formula; space group; case; method; remark; result; experiment
BiOCl; -; 2D slab; PBEsol; -; ionization energy 7.31 eV; -
SrPbGeSe4; Ama2, no. 40; shear strain of +2.4% between the [100] and [010] directions; HSE06; -; calculated band gap 2.24 eV; -
Y2Cu2Se; P-6m2, no. 187; -; PET-OMat-S (machine-learned potential); -; volume 21.6 Å³/atom; -
CoIrSi4; P4/mmm, no. 123; -; PBEsol; -; formation energy -0.56 eV/atom; -
BaAg2Pd; Cmcm, no. 63; -; PBEsol; -; volume 23.8 Å³/atom; -
Ba3Ti2O3S4; P63, no. 173; -; r2SCAN; -; mean electron effective mass 2.15 m_e; -
RbFeO6I; P312, no. 149; pressurized to 5 GPa; HSE06; -; "lattice constant c 6.048 Å; density 4.712 g/cm³; mean distance to the nearest neighbour 1.961 Å; shortest distance from Fe to its first shell of neighbours 1.865 Å; longest distance from Fe to its first shell of neighbours 1.865 Å; change in volume -7.894 %"; -
ZrCo7; Fm-3m, no. 225; using the ZrIr7 cell parameters; OFR2; -; net magnetic moment 1.32 μB/atom; -
ordered Hg0.6Zn0.4Se; Cm, no. 8; under uniaxial strain of +2% in the [100] direction; PET-MAD-S 1.6 (machine-learned potential); -; "energy relative to the unstrained cell 2.591 meV/atom; uniaxial stress, positive in tension 1.450 GPa"; -
TiPtSi2; Pmmm, no. 47; under uniaxial strain of -1% in the [010] direction; BLYP; -; "density of states within about 0.2 eV of the Fermi level 0.554 states/eV per atom; mean Fermi velocity 4.648 10⁵ m/s"; -
VWMn4; P-3m1, no. 164; -; r2SCAN; -; volume 11.8 Å³/atom; -
LuMn2Sn2; I4/mmm, no. 139; (100) in-plane biaxial strain of -4.5%; MS0; not the ground state; net magnetic moment 0.00 μB/atom; -
Sr2MnNbO6; Fm-3m, no. 225; I4/mmm starting geometry; LAK; -; "density of states within about 0.2 eV of the Fermi level 0.160 states/eV per atom; spin polarisation near the Fermi level 100 %; largest spin moment on one atom 3.740 μB"; -
PbBi2S4; R-3m, no. 166; (0001) in-plane biaxial strain of -1%; HSE06; -; calculated band gap 1.39 eV; -
BaAl2V2O8; P-3, no. 147; -; PBEsol; -; volume 15.9 Å³/atom; -
BaHfAs2; P63/mmc, no. 194; -; r2SCAN; -; "lattice constant a 4.059 Å; lattice constant c 14.76 Å; density 7.344 g/cm³; mean distance to the nearest neighbour 2.878 Å"; -
ordered PbS0.5Se0.25Te0.25; R-3m, no. 166; ordered R-3m structure with 20% unlike-atom pairs; HSE06; doubtful: it includes the strain energy of another functional's geometry; energy relative to the R-3m order with 40% unlike pairs -0.474 meV/atom; -
Ag2Sn3Pb; Pn-3m, no. 224; -; PET-OMat-S (machine-learned potential); -; bulk modulus 45 GPa; -
C6H4Br2S; P21/c, no. 14; pressurized to 0.5 GPa; HSE06+D3; -; "lattice constant a 9.595 Å; lattice constant b 7.228 Å; lattice constant c 11.37 Å; density 2.404 g/cm³; mean distance to the nearest neighbour 1.293 Å; shortest distance from C to its first shell of neighbours 1.079 Å"; C6H4Br2S (P21/c): a = 9.684, b = 7.238, c = 11.484 Å (single crystal, 173 K, single-crystal X-ray diffraction, on the paper's own axes)
Fe3Co3Pd2; P4mm, no. 99; pressurized to 3 GPa; PBEsol; -; "density of states within about 0.2 eV of the Fermi level 0.685 states/eV per atom; spin polarisation near the Fermi level -54.87 %; largest spin moment on one atom 2.833 μB"; -
K4CuBr5; R3m; -; PBEsol; -; mean electron effective mass 0.48 m_e; -
Hf2S2TeSe; Pmc21; -; HSEsol; -; calculated band gap 0.26 eV; -
V2MnPd9; P4/mmm, no. 123; using the Nb2MnPd9 cell parameters; PET-OMat-S (machine-learned potential); -; bulk modulus 128 GPa; -
Sn4S2OSe3Te2; Pm; +1.6% biaxial strain in the (001) plane; r2SCAN+rVV10; -; "longest distance from S to its first shell of neighbours 2.654 Å; strain normal to the (001) plane -1.447 %"; -